Formula & Symmetry & Case & Functional & Remark & Result & measured \\
\hline
TiMoRu2As2(010) slab & P21/m, No. 11 & - & RPBE & on (010), nearest to Mo and Ti & RPBE energy barrier for N2 dissociation from the molecularly adsorbed state 0.91 eV & - \\
ThP2 & P21/m & (100) surface & r2SCAN+rVV10 & - & specific surface energy 1.12 J/m^2 & - \\
ordered Cs0.5KNa0.5VO3F & P-3m1, No. 164 & - & r2SCAN & - & ΔEf -2.66 eV atom⁻¹ & - \\
NaLi3SiO4 & I41/a, No. 88 & O interstitial & r2SCAN & - & binding energy Eb of one inserted O atom -1.23 eV; change in cell volume induced by one extra oxygen atom 9.2 Å³; ΔM_tot of the cell on adding one O atom 0.00 μB & - \\
BaAuSi & P-6m2 & (11-21) surface & PBE & - & E_vac − EF 2.92 eV & - \\
Ir5In2Ga4 & I4/mmm & - & r2SCAN & - & volume per atom 15.4 A^3/atom & - \\
LiGa2TaO6 & R3, No. 146 & - & r2SCAN & - & ΔEf -2.46 eV atom⁻¹ & - \\
Hf2Al & I4/mcm & (110) surface & r2SCAN & - & specific surface energy 2.14 J/m^2 & - \\
PdZnP & Pnma & - & r2SCAN & - & volume per atom 18.8 A^3/atom & - \\
CoP2 & Pa-3, No. 205 & - & r2SCAN & - & net magnetization 0.00 μB/atom & - \\
Pt2Be & I4/mcm, No. 140 & - & PBE & - & net magnetization 0.00 μB/atom & - \\
sample of GaSb with 10^19.65 Zn and 10^17.85 Te dopant atoms per cubic centimeter that was grown at 525 °C (anion share 1, hydrogen pressure 10^−1 bar) before annealing at 400 °C & - & - & HSE (33% exact exchange) defect energies in mass action & - & base-10 logarithm of the hole concentration per cm³ 19.64; log₁₀ of the charge carried by compensating defects in e per cm³ 17.44; log₁₀ solid solubility (cm⁻³) 20.49; dopant supersaturation -0.144 eV & - \\
Y2MgGa2(201) slab & P4/mbm, No. 127 & - & r2SCAN & - & specific surface energy 1.14 J/m^2 & - \\
GdCuO2 & R-3m, No. 166 & - & PET-OMat, on slabs that it relaxed and DFT didn't & - & average surface energy of the equilibrium crystal shape from slabs relaxed only with a machine-learning potential 0.62 J/m^2; percentage of total facet area on the dominant form of the equilibrium habit, from slabs relaxed by a machine-learned force field (MLFF) alone 92 %; flatness of the Wulff construction from ML-relaxed slabs without DFT relaxation 1; equilibrium morphology elongation from slabs optimized solely with a machine-learned force field 1.7; sphericity Ψ of the Wulff construction from MLIP-relaxed slabs without DFT relaxation 0.80 & - \\
CsAlF4 & P-62m, No. 189 & - & r2SCAN & - & crystallographic density Dx 4.07 g/cc; E_compound − E_competing phases -15 meV/atom; cohesive energy 4.95 eV atom⁻¹ & - \\
CsCu4TeSe2 & P4/nmm, No. 129 & - & r2SCAN & - & ΔEf -0.42 eV atom⁻¹ & - \\
C16 Zr2Fe(211) slab & - & spin-restricted & PBE & - & E_vac − EF 3.81 eV & - \\
BaPt(SeO3)2 & C2/m, No. 12 & - & r2SCAN & - & crystallographic density Dx 5.65 g/cc; E_compound − E_competing phases 24 meV/atom; cohesive energy 4.34 eV atom⁻¹ & - \\
BaNi2Si2 & Cmcm, No. 63 & - & r2SCAN+rVV10 & - & volume per atom 19.4 A^3/atom & volume 19.70 Å³/atom (diffraction) \\
Sr3SnS & Pnma, No. 62 & - & r2SCAN & - & crystallographic density Dx 3.86 g/cc; E_compound − E_competing phases 49 meV/atom; cohesive energy 3.71 eV atom⁻¹ & - \\
Si: the Si(001) surface with 1 B, 1 Cl and 2 Si added, structure 7a0290 & - & - & PBEsol & - & energy relative to the initial configuration -0.20 eV & - \\
CaTiB2O6 & C2/c & - & r2SCAN & - & crystallographic density Dx 3.75 g/cc; E_compound − E_competing phases 57 meV/atom; cohesive energy 6.61 eV atom⁻¹ & - \\
W3B(010) slab & Cmcm, No. 63 & - & r2SCAN & - & specific surface energy 3.04 J/m^2 & - \\
CaRh2P2 & I4/mmm & (103) surface & r2SCAN & - & specific surface energy 0.83 J/m^2 & - \\